DFT results

[r²SCAN] Al1 B1 Bi1 Pd6 in P-6: volume = 15.0 Å3/atom
[PET-OMat-S (machine-learned potential)] Cd1 O6 Si1 Ti2 in P-3m1: volume = 11.7 Å3/atom
[BLYP] ordered Cd0.5Hg2.5Sb2 in P-42m (remark: doubtful): average DOS within approximately ±0.2 eV of the Fermi level = 0.361 states/eV per atom
[GW (G0W0@LDA)] S2 Se1 Zn3 in P3m1: calculated bandgap = 2.35 eV
[MACE-MPA-0 (machine-learned potential)] ordered Cd0.2Zn0.8O in Cm, -0.8% biaxial strain in the (001) plane: volume = 13.1 Å3/atom
[GGA-PBE] Co1 Cs3 F6 in Fm-3m (remark: not the ground state): volume = 22.0 Å3/atom
[MS2] Ag1 Al1 Cu1 in P3m1: mean Fermi velocity ⟨v_F⟩ = 9.360 10⁵ m/s
[PBE+D3(BJ)] 1T-HfSe2: frequency of the lowest Γ-point optical mode (negative values denote imaginary frequencies) = 100.9 cm^-1
[GGA-PBE] C6 Fe3 La2 in Cmmm: volume = 10.8 Å3/atom
[PET-MAD-S 1.6 (machine-learned potential)] cubic PbTiO3 in Pm-3m (remark: without LO-TO splitting): maximum zone-center phonon frequency (no LO-TO splitting) = 479 cm^-1 [measured: PbTiO3 (tetragonal perovskite, P4mm): highest zone-centre phonon 626.8 cm⁻¹ (ceramic, 300 K, unpolarised Raman)]
[PET-OMat-S (machine-learned potential)] BiFeO3 in R3m: volume = 13.5 Å3/atom [measured: BiFeO3 (R3c): volume 12.48 Å³/atom (diffraction)]
[GGA-PBEsol] Cu2InGaSe4 in I-4, +1.5% biaxial strain in the (100) plane: strain-induced change in total energy = 2.127 meV atom⁻¹, avg. in-plane stress (+ = tension) = 1.040 GPa
[GGA-PBE] bunsenite (NiO), at 10 GPa (remark: doubtful): length of lattice vector a = 4.101 Å, ρ = 7.194 g/cm^3, average nearest-neighbor distance = 2.050 Å, d_min(O–first shell) = 2.050 Å, longest O–X distance (X = first-shell neighbor) = 2.050 Å, relative change in volume ΔV/V_0 = -4.264 % [measured: NiO (Fm-3m) at ambient pressure: a = 4.17 Å (powder XRD); NiO (halite, Fm-3m) at ambient pressure: density 6.85 g/cm³ (calculated from molar volume)]
[LDA] Al1 In1 O3 in R3c, -4.5% uniaxial strain along [11-20], other dimensions held: frequency of the lowest Γ-point optical mode (negative values denote imaginary frequencies) = 154.0 cm^-1
[GGA-PBE] O4 Sn1 W1 in P4/mmm, -2.4% biaxial strain in the (110) plane: length of lattice vector a = 3.535 Å, c-axis length = 5.001 Å, ρ = 9.743 g/cm^3, average nearest-neighbor distance = 2.136 Å, d_min(O–first shell) = 2.122 Å, longest O–X distance (X = first-shell neighbor) = 2.655 Å
[SevenNet-l3i5 (machine-learned potential)] Cd1 Ge1 H2 O4 in Pm: volume = 9.4 Å3/atom
[GGA-PBEsol] YBi2O4Cl in P4/mmm, +2.25% biaxial strain in the (110) plane, other dimensions held: strain-induced change in total energy = 8.423 meV atom⁻¹, avg. in-plane stress (+ = tension) = 3.781 GPa
[PBE+D3(BJ)] W2S3Se in P-3m1, P-3m1 order with 5% unlike pairs: volume = 18.0 Å3/atom
[GGA-PBE] Cu1 In1 in P4/mmm: ρ = 8.343 g/cm^3, average nearest-neighbor distance = 2.871 Å, length of lattice vector a = 3.081 Å, c-axis length = 3.739 Å, mean In-site bond distance (CN = 12) = 2.941 Å
[GGA-PBE] B1 N2 Ru1 in P-6m2, on the lattice of FeBN2: DOS(E_F) = 0.201 states/eV per atom, mean Fermi velocity ⟨v_F⟩ = 6.846 10⁵ m/s
[GGA-PBE] Al3 As2 P1 in P3m1: length of lattice vector a = 4.002 Å, c-axis length = 19.60 Å, ρ = 3.197 g/cm^3, average nearest-neighbor distance = 2.433 Å, d_min(Al–first shell) = 2.389 Å, longest Al–X distance (X = first-shell neighbor) = 2.481 Å
[GGA-PBEsol] delta-MoN in P63mc, -1.5% uniaxial strain along [0001]: strain-induced change in total energy = 4.638 meV atom⁻¹, uniaxial stress (+ tensile, − compressive) = -9.574 GPa
[GGA-PBE] wurtzite AlSb in P6_3mc: elastic modulus C33 = 104.5 GPa, elastic modulus C44 = 22.95 GPa, Poisson's ratio (Voigt–Reuss–Hill average) = 0.261, theoretical Vickers hardness (H_v, empirical model) = 4.255 GPa, polycrystalline longitudinal sound velocity = 4.617 km/s, aggregate shear-wave velocity V_S = 2.627 km/s [measured: AlSb (F-43m): Poisson's ratio 0.26 (polycrystal, 298 K), longitudinal speed of sound 4.85 km/s (298 K), transverse speed of sound 2.84 km/s; AlSb (zinc blende, F-43m): microindentation hardness 400 kgf/mm² (20 g load, PMT-3 microhardness tester)]
[GGA-PBE] O5 Ta2 in Cmmm, +1.5% uniaxial strain along [100]: calculated bandgap = 2.10 eV [measured: unstrained O5 Ta2 (phase not stated): band gap 4.0 eV (approximate)]
[PET-OMat-S (machine-learned potential)] Nb2 O8 Ta1 W1 in P-1, -1% uniaxial strain along [010]: volume = 12.3 Å3/atom
[HSE06@PBE] α-Ga2O3 in R-3c, -0.5% biaxial strain in the (0001) plane: calculated bandgap = 4.06 eV [measured: unstrained Ga2O3 (α, corundum, R-3c): band gap 5.1 eV]
[GGA-PBEsol] Cu1 O6 Zn5 in P3m1: net magnetic moment μ = 0.03 μ_B/atom
[PBE+D3(BJ)] ordered AlP0.5As0.5 in Cm (remark: doubtful: it includes the strain energy of another functional's geometry): relative energy vs. the Cc polymorph = 0.58 meV atom⁻¹
[GGA-PBEsol] B2 TiRu in Pm-3m (remark: without LO-TO splitting): maximum zone-center phonon frequency (no LO-TO splitting) = 230 cm^-1
[r²SCAN] S1 Ti1 in R-3m (remark: doubtful: it includes the strain energy of another functional's geometry): formation energy from the elements = -1.50 eV/atom [measured: S1 Ti1 (P63/mmc): formation enthalpy -65 kcal/mol (298 K)]
[GGA-PBE] Sc2GaN3 in Immm, on the lattice of Sc2AlN3: calculated lowest direct band-gap energy E_dir = 1.659 eV
[HSE06] Al5 As4 N1 in R3m: calculated bandgap = 0.50 eV